{"formula": "zinc blende Sn0.5Ge0.5", "case": "(001) biaxial strain, ε = +1.5%", "xc": "HSE", "volume [Å³ per atom]": 29}
{"formula": "NaLi3Be2Te3S", "sg": "Cm", "xc": "r²SCAN", "volume [Å³ per atom]": 21}
{"formula": "AgCuS", "sg": "P63/mmc", "xc": "SCAN", "density of states within about 0.2 eV of the Fermi level [states/eV per atom]": 0.039}
{"formula": "TaMnCrS6", "sg": "Cm", "xc": "r²SCAN+rVV10", "formation energy [eV per atom]": -1.1}
{"formula": "AgCuGa2Te3S", "sg": "Cm", "case": "(001) biaxial strain, ε = -1.5%", "xc": "r²SCAN+SOC", "energy relative to the unstrained cell [meV/atom]": 2.455, "mean in-plane stress, positive in tension [GPa]": -1.009}
{"formula": "GeSi4C", "sg": "Cm", "xc": "HSE12s", "density of states within about 0.4 eV of the Fermi level [states/eV per atom]": 0.054}
{"formula": "Ca2Pt3Zn", "sg": "R-3m", "xc": "HSE", "volume [Å³ per atom]": 19}
{"formula": "In2GeTe", "sg": "I-42d", "case": "(001) biaxial strain, ε = -1.6%", "xc": "vdW-DF-cx", "calculated band gap [eV]": 0.0}
{"formula": "CdMg2SeTe2", "sg": "I-4m2", "xc": "LAK", "mean electron effective mass [electron masses]": 0.18}
{"formula": "Rb2ThAu2Se4", "sg": "C2/m", "case": "lattice fixed to that of Rb2ThAu2Te4", "xc": "r²SCAN", "mean distance to the nearest neighbour [Å]": 2.885, "mean distance from the Se site to its first shell of neighbours [Å]": 2.594}
{"formula": "AgCu", "sg": "P4/nmm", "xc": "r²SCAN", "density of states within about 0.2 eV of the Fermi level [states/eV per atom]": 0.267, "shear modulus (Hill average) [GPa]": 37.89, "Young's modulus (Hill average) [GPa]": 103.1, "elastic constant C11 [GPa]": 181.5, "elastic constant C12 [GPa]": 84.04, "elastic constant C13 [GPa]": 111.9}
{"formula": "RbPtO6I", "sg": "P312", "case": "+1.6% biaxial strain in (11-20), no Poisson relaxation", "xc": "PET-OMat-S (machine-learned potential)", "energy relative to the unstrained cell [meV/atom]": 3.075, "mean in-plane stress, positive in tension [GPa]": 1.730}
{"formula": "MgScZr2C", "sg": "P4/mmm", "xc": "GGA-PBEsol", "lowest optical phonon at the zone centre (negative if imaginary) [cm⁻¹]": 152.5, "resistivity from phonons at 300 K (in the basal plane) [μΩ cm]": 41.89, "resistivity from phonons at 300 K (along c) [μΩ cm]": 35.53, "electron-phonon coupling constant λ": 0.348, "electrons' mean free path at 300 K [nm]": 4.789}
{"formula": "V4Fe3Co3Al2", "sg": "I4/mmm", "xc": "AM05", "net magnetic moment [μB per atom]": 0.3}
{"formula": "NbMoAgAl5", "sg": "Pmm2", "xc": "GGA-PBEsol", "volume [Å³ per atom]": 15}
{"formula": "PbSiGe2", "sg": "C2/m", "case": "+1% uniaxial deformation along [010]", "xc": "GGA-PBEsol", "lowest optical phonon at the zone centre (negative if imaginary) [cm⁻¹]": 29.95}
{"formula": "paramontroseite VO2", "xc": "r²SCAN", "density of states within about 0.4 eV of the Fermi level [states/eV per atom]": 0.415, "spin polarisation near the Fermi level [%]": 99.93, "largest spin moment on one atom [μB]": 0.921}
{"formula": "Pb2Cd2S3Te", "sg": "Cm", "case": "+1.6% uniaxial deformation along [010]", "xc": "PET-MAD-S 1.6 (machine-learned potential)", "remark": "doubtful: the cells may differ in a second way, such as a distortion that only some of them made, so their differences needn't come from the stated change", "volume [Å³ per atom]": 26}
{"formula": "In2Ga2PAs3", "sg": "Pmm2", "xc": "PET-OMAD-S (machine-learned potential)", "formation energy [eV per atom]": -0.2}
{"formula": "MnCo4Ga3", "sg": "R-3m", "case": "-2.4% biaxial strain in the (0001) plane", "xc": "LDA", "net magnetic moment [μB per atom]": 0.5}
{"formula": "In4NAs2P", "sg": "P3m1", "xc": "revTPSS", "remark": "doubtful: it includes the strain energy of another functional's geometry", "formation energy [eV per atom]": 0.1}
{"formula": "HfWN", "sg": "P31m", "xc": "GGA-PBEsol", "elastic constant C33 [GPa]": 462.7, "elastic constant C44 [GPa]": 159.6, "Poisson's ratio (Hill average)": 0.264, "longitudinal speed of sound in a polycrystal [km/s]": 5.557, "transverse speed of sound in a polycrystal [km/s]": 3.148, "elastic Debye temperature [K]": 440.4}
{"formula": "alpha-SnS", "case": "-0.75% uniaxial deformation along [010]", "xc": "LDA", "remark": "doubtful: it relaxed to a cell whose proportions differ from the given one's by over 8%; without LO-TO splitting", "highest zone-center phonon frequency [cm⁻¹]": 273}
{"formula": "BaLaNi2Ru2Ge4", "sg": "C222", "xc": "AM05", "remark": "doubtful: it includes the strain energy of another functional's geometry", "formation energy [eV per atom]": -0.5}
{"formula": "K2BaSnI6", "sg": "R3", "case": "+0.8% uniaxial deformation along [11-20]", "xc": "MACE-MPA-0 (machine-learned potential)", "volume [Å³ per atom]": 51}
{"formula": "C49 ZrSi2", "case": "(001) biaxial strain, ε = -3%", "expt.": "unstrained ZrSi2 (Cmcm): volume 16.71 Å³/atom (diffraction)", "xc": "OFR2", "volume [Å³ per atom]": 16}
{"formula": "Ni2CuGa4", "sg": "I4/mmm", "xc": "GGA-PBEsol", "lowest optical phonon at the zone centre (negative if imaginary) [cm⁻¹]": 41.60, "resistivity from phonons at 300 K (in the basal plane) [μΩ cm]": 13.17, "resistivity from phonons at 300 K (along c) [μΩ cm]": 14.91, "electron-phonon coupling constant λ": 0.494, "electrons' mean free path at 300 K [nm]": 7.079}
{"formula": "B4PAsSb2", "sg": "R3m", "case": "+0.5% uniaxial deformation along [11-20]", "xc": "GGA-PBEsol", "calculated smallest direct gap [eV]": 1.193}
{"formula": "Al2SSe2", "sg": "Imm2", "xc": "rev-vdW-DF2", "lowest optical phonon at the zone centre (negative if imaginary) [cm⁻¹]": 90.00, "mean lattice thermal conductivity at 300 K [W/(m K)]": 11.21, "mean lattice thermal conductivity at 300 K with a single isotope of each element [W/(m K)]": 11.69}
{"formula": "MgLaPt", "sg": "P4/nmm", "xc": "r²SCAN", "resistivity times mean free path, ρλ (along c) [10⁻¹⁶ Ω m²]": 30.46}
{"formula": "Zn2SiSeS3", "sg": "P1", "xc": "GGA-PBEsol", "volume [Å³ per atom]": 20}
{"formula": "HfRuIrTl", "sg": "F-43m", "xc": "r²SCAN+rVV10", "formation energy [eV per atom]": -0.4}